Calculated properties

Task: estimate the rSCAN result for Ta6NbHfSi8 (Amm2, #38).
Answer: mean density of states in a window of roughly ±0.4 eV centred on EF 0.403 states/eV per atom

Q: What does HSE06@PBE give for a two-dimensional crystal of NbOI2 (C2, #5) (1L nanosheet)?
A: The electron affinity (EA) is 3.86 eV.

Q: What does GGA-PBE give for the (11-20) face of delta1-MoN (7.1 Å slab)?
A: The vacuum work function is 4.31 eV.
In the lab, MoN (phase not stated) shows a work function of 5.33 eV (capacitor top electrode material).

Q: What does HSE06@PBE give for a two-dimensional crystal of alpha-MgCl2 (1L nanosheet)?
A: The calculated energy band gap is 7.45 eV.
Measurements on bulk MgCl2 (R-3m) find a band gap of 7.5 eV (estimated from Cl K X-ray emission and absorption spectra).

Q: What does GGA-PBEsol give for Se substituting for As (site 1 of 2) in Ga3As2Sb (P3m1) (1 in 8)?
A: The calculated E_LUMO − E_HOMO is 0.000 eV.

Task: estimate the DFT-LDA result for the (11-20) surface of InAlS3 (R3c) (6.4 Å film).
Answer: calculated energy band gap 1.06 eV

Task: estimate the WC result for SnCsI2Cl (P4/mmm, #123) (remark: doubtful: it includes the strain energy of another functional's geometry).
Answer: heat of formation -1.22 eV atom⁻¹

Task: estimate the GGA-PBE result for the point defect N_O in CuO (P42/mmc, #131) (dopant: N, 25%).
Answer: lattice parameter a 2.934 angstrom, lattice constant c 5.118 angstrom, doped-site bond distance d_avg, averaged over the 4 nearest neighbours 1.912 angstrom and atomic volume change ΔΩ/Ω0 -1.798 %

Task: estimate the PBE+U+D3(BJ) result for the (110) surface of Na3Cu2F5 (I4/mmm) (4.8 Å film).
Answer: ionisation energy 4.49 eV

Q: What does RPBE give for the (001) face of pyrite-type PtP2 (5.7 Å slab)?
A: The calculated direct band gap is 0.542 eV.

Task: estimate the GGA-PBE result for AlGaAsSb (P3m1, #156).
Answer: bulk modulus K 55 GPa

Task: estimate the GGA-PBEsol result for the (10-10) surface of ZrHfC2 (R-3m) (3.8 Å film).
Answer: E_surf 3.02 J/m^2